Simulation summary

Task: estimate the GGA-PBEsol result for La2AgCu (Pmc21, orthorhombic).
Answer: volume 25.4 Å³/atom

Q: What does GGA-PBEsol give for niobium tetratelluride (NbTe4) (P4/mcc, tetragonal)?
A: The volume is 28.3 Å³/atom.
In experiments on it, the volume is 27.67 Å³/atom (diffraction).